rock-salt SnTe by GGA-PBEsol → GH 31.78 GPa, VRH-averaged elastic modulus E 78.30 GPa, C11 141.5 GPa, C12 2.23 GPa, C44 17.62 GPa, Poisson's ratio (Voigt–Reuss–Hill average) 0.232 [experimental value: shear modulus = 20.8 GPa (isotropic average of measured elastic constants), Young's modulus = 51.2 GPa (ultrasonic pulse echo), C11 = 112.5 GPa (298 K), C12 = 7.5 GPa (298 K), C44 = 9.7 GPa (rock salt, 293 K), Poisson's ratio = 0.3 (ultrasonic pulse echo)]
HfVO4 (Pc) by GGA-PBE → GH 84.50 GPa, VRH-averaged elastic modulus E 221.8 GPa, max. atomic spin moment ms 0.995 Bohr magnetons, Poisson's ratio (Voigt–Reuss–Hill average) 0.312, longitudinal acoustic velocity (polycrystalline average) 6.405 km/s, transverse sound velocity vt of the polycrystalline aggregate 3.345 km/s
CdTiPAs (R3m, no. 160) by GGA-PBE → GH 11.38 GPa, VRH-averaged elastic modulus E 31.97 GPa, C11 81.72 GPa, C12 56.51 GPa
LiCuAl₁₀O₁₆ (P2/m, no. 10) by rigid-ion Morse (force field) → GH 114.4 GPa, VRH-averaged elastic modulus E 297.6 GPa, maximum zone-centre vibrational frequency of the computational cell 932.1 cm⁻¹, mixing energy relative to LiAl₅O₈ and CuAl₅O₈ in the Pmna structure 0.311 meV/atom
ordered SnSe₁.₇₅S₀.₂₅ (R3m, no. 160) by PET-MAD-S 1.6 (machine-learned potential) → GH 23.01 GPa, VRH-averaged elastic modulus E 57.87 GPa, maximum zone-centre vibrational frequency of the computational cell 284.5 cm⁻¹, mixing energy relative to SnS₂ and SnSe₂ in the Fd3̄m structure 2.807 meV/atom, Poisson's ratio (Voigt–Reuss–Hill average) 0.257, longitudinal acoustic velocity (polycrystalline average) 3.573 km/s
ZrTiNbN₃ (Imm2, no. 44) by MACE-MPA-0 (machine-learned potential) → GH 90.02 GPa, VRH-averaged elastic modulus E 242.8 GPa, Poisson's ratio (Voigt–Reuss–Hill average) 0.349, longitudinal acoustic velocity (polycrystalline average) 7.494 km/s, transverse sound velocity vt of the polycrystalline aggregate 3.612 km/s, ΘD (elastic) 543.7 K
MgZnSiGeO₆ (R3, no. 146) by MACE-MPA-0 (machine-learned potential) → GH 75.80 GPa, VRH-averaged elastic modulus E 196.8 GPa, C11 352.8 GPa, C12 137.0 GPa, C13 65.78 GPa, C33 255.9 GPa
Ga₂Al₄PAs₅ (P3m1, no. 156) by GFN1-xTB (tight binding) → GH 30.15 GPa, VRH-averaged elastic modulus E 78.24 GPa, C11 111.1 GPa, C12 44.41 GPa, C13 37.69 GPa, C33 117.9 GPa
Cs3Rb3O2Br2 (Fmmm) by MACE-MPA-0 (machine-learned potential) → GH 10.72 GPa, VRH-averaged elastic modulus E 27.08 GPa, maximum zone-centre vibrational frequency of the computational cell 263.5 cm⁻¹, Poisson's ratio (Voigt–Reuss–Hill average) 0.264, longitudinal acoustic velocity (polycrystalline average) 2.966 km/s, transverse sound velocity vt of the polycrystalline aggregate 1.681 km/s
TiGe₂O₆ (C2, no. 5) by GGA-PBEsol → GH 15.55 GPa, VRH-averaged elastic modulus E 39.43 GPa, maximum zone-centre vibrational frequency of the computational cell 906.9 cm⁻¹, mixing energy relative to GeO₂ and TiO₂ in the P3121 structure -7.657 meV/atom, Poisson's ratio (Voigt–Reuss–Hill average) 0.268, longitudinal acoustic velocity (polycrystalline average) 3.631 km/s
Sc₂InGaO₆ (R3, no. 146) by MACE-MPA-0 (machine-learned potential) → GH 72.60 GPa, VRH-averaged elastic modulus E 190.2 GPa, maximum zone-centre vibrational frequency of the computational cell 617.2 cm⁻¹, mixing energy relative to ScInO₃ and ScGaO₃ in the R3c structure 11.05 meV/atom, Poisson's ratio (Voigt–Reuss–Hill average) 0.309, longitudinal acoustic velocity (polycrystalline average) 7.109 km/s
Zn₂SnGeN₄ (Pc, no. 7) by GGA-PBE → GH 76.78 GPa, VRH-averaged elastic modulus E 195.7 GPa